Simulation summary

Formula  Space group  Case  Theory  Remark  Result  experimental value
Bi1 O3 V1  Pm-3m, No. 221  on the lattice of AlBiO3  SCAN+rVV10  -  density of states within about 0.2 eV of the Fermi level 0.630 states/eV per atom; spin polarisation near the Fermi level 72.67 %; largest spin moment on one atom 1.533 μB  -
LaZnGe  P63/mmc  -  PBEsol+SOC  -  density of states within about 0.2 eV of the Fermi level 0.724 states/eV per atom  -
MnPt7  Cmmm  -0.75% biaxial strain in the (001) plane  mBEEF  -  density of states within about 0.2 eV of the Fermi level 1.047 states/eV per atom; spin polarisation near the Fermi level 13.85 %; largest spin moment on one atom 4.084 μB  -
ScHf3C2Se2  P3m1  -  r²SCAN  -  density of states within about 0.2 eV of the Fermi level 0.302 states/eV per atom  -
Al3 Ni1 Rh1  P3m1, No. 156  -  MS0  -  density of states within about 0.2 eV of the Fermi level 0.393 states/eV per atom  -
La1 O1 P1 Pt1  P4/nmm, No. 129  -  HSE06  -  density of states within about 0.2 eV of the Fermi level 0.236 states/eV per atom  -
Hg1 Se3 Sn3 Te1  Amm2, No. 38  on the lattice of PbSn3TeSe3  MS-PBEl  -  density of states within about 0.2 eV of the Fermi level 0.367 states/eV per atom  -
As1 Au1 C2 Ta4  P-6m2, No. 187  +1.6% biaxial strain in the (0001) plane  TM  -  density of states within about 0.2 eV of the Fermi level 0.332 states/eV per atom; energy relative to the unstrained cell 6.870 meV/atom; mean in-plane stress, positive in tension 5.264 GPa  -
Au1 Ca2 S6 Sc1  Fm-3m, No. 225  -  r²SCAN  -  density of states within about 0.2 eV of the Fermi level 0.522 states/eV per atom  -
Cu2 Rh1 Ti1  I4/mmm, No. 139  -  r2SCAN-L  -  density of states within about 0.2 eV of the Fermi level 0.422 states/eV per atom; mean Fermi velocity 3.755 10⁵ m/s  -
Co3 Pt1 Si4 Zr2  P-4m2, No. 115  -  AM05  -  density of states within about 0.2 eV of the Fermi level 0.490 states/eV per atom  -
Mn2AlB2 MAB phase  -  -  LDA  -  density of states within about 0.2 eV of the Fermi level 0.652 states/eV per atom; spin polarisation near the Fermi level 18.71 %; largest spin moment on one atom 0.317 μB  ordered moment 0.71 μB (for Mn, at 1.6 K, by neutron diffraction)
NiAg2In3  P3m1  -  WC  -  density of states within about 0.2 eV of the Fermi level 0.403 states/eV per atom  -
Cu1 Ni1 Si1 Sr1  P6_3mc, No. 186  +0.8% uniaxial strain along [11-20]  r²SCAN  -  density of states within about 0.2 eV of the Fermi level 0.412 states/eV per atom; energy relative to the unstrained cell 0.468 meV/atom; uniaxial stress, positive in tension 1.139 GPa  -
HfSnS2Te2  P-3m1  +1% biaxial strain in the (0001) plane  HSE06+D3(BJ)  -  density of states within about 0.2 eV of the Fermi level 0.126 states/eV per atom  -
Au3 V1  P6_3/mmc, No. 194  -  LDA  not the ground state  density of states within about 0.2 eV of the Fermi level 1.176 states/eV per atom; spin polarisation near the Fermi level 50.14 %; largest spin moment on one atom 1.958 μB  -
Mn1 Mo1 Nb1 V1  P4_2/mmc, No. 131  -  rVV10  -  density of states within about 0.2 eV of the Fermi level 0.686 states/eV per atom  -
face-centered cubic Ni  -  +1.5% uniaxial strain along [111]  r2SCAN+SOC  -  density of states within about 0.2 eV of the Fermi level 1.300 states/eV per atom; largest spin moment on one atom 0.738 μB; largest orbital moment on one atom, in size 0.049 μB  unstrained Ni (fcc, Fm-3m): ordered moment 0.6 μB (for Ni, 0 K, neutron diffraction)
Mo3 Ru2 V4  P-3m1, No. 164  at 2 GPa  M06-SX  -  density of states within about 0.2 eV of the Fermi level 0.347 states/eV per atom  -
Pd1 Pt5 Ta4  P4/mmm, No. 123  -  HSE06  -  density of states within about 0.2 eV of the Fermi level 0.474 states/eV per atom  -
Cu2 Pt1  P-3m1, No. 164  -  WC  -  density of states within about 0.2 eV of the Fermi level 0.363 states/eV per atom; mean Fermi velocity 8.140 10⁵ m/s  -
Ca2 Ga1 Pd2 Sn3  Cm, No. 8  at 0.5 GPa  GGA-PBEsol  -  density of states within about 0.2 eV of the Fermi level 0.360 states/eV per atom  -
Pb1 Te2 Zn1  R-3m, No. 166  at 0.5 GPa  r²SCAN  -  density of states within about 0.2 eV of the Fermi level 0.115 states/eV per atom  -
CaInPb  P63/mmc  at 2 GPa  HSE06  -  density of states within about 0.2 eV of the Fermi level 0.318 states/eV per atom  -